DFT results

| Crystal | Symmetry | System | expt. | Functional | Remark | Result |
|---|---|---|---|---|---|---|
| trigonal Fe<sub>2</sub>Co<sub>7</sub>Ni intermetallic | P3m1 | +4.5% isotropic strain within the (0001) plane | - | PW91 | - | total magnetic moment per atom 1.73 μB per atom |
| cubic Cu<sub>2</sub>IrGa intermetallic | Fm-3m | external pressure of 5 GPa | - | LDA | - | calculated E<sub>gap</sub> 0.00 eV |
| RbCuScN2 | P-4m2 | - | - | HSE | - | largest atomic spin magnetic moment 0.440 Bohr magnetons |
| monoclinic potassium iron selenide KFeSe<sub>2</sub> | C2/c | +1.5% isotropic strain within the (001) plane | - | GGA-PBEsol | doubtful | effective mass of electrons 2.24 m₀ |
| hexagonal CdTe | - | - | CdTe (P63mc): band gap 1.47 eV (film, UV-Vis absorption) | GGA-PBEsol | - | calculated lowest direct bandgap 0.677 eV |
| NaCl-type LaP | - | -1.2% isotropic strain within the (001) plane | unstrained LaP (Fm-3m): volume 27.18 Å³/atom (diffraction) | PET-OMat-S (machine-learned potential) | - | atomic volume 27.2 Å^3/atom |
| monoclinic MgSiO<sub>3</sub> | C2/m | - | MgSiO3 (Pbca): volume 10.42 Å³/atom (diffraction) | GGA-PBEsol | - | atomic volume 9.2 Å^3/atom |
| ZnIn2Se4 | I-4 | - | volume 26.60 Å³/atom (diffraction) | r²SCAN | - | atomic volume 27.5 Å^3/atom |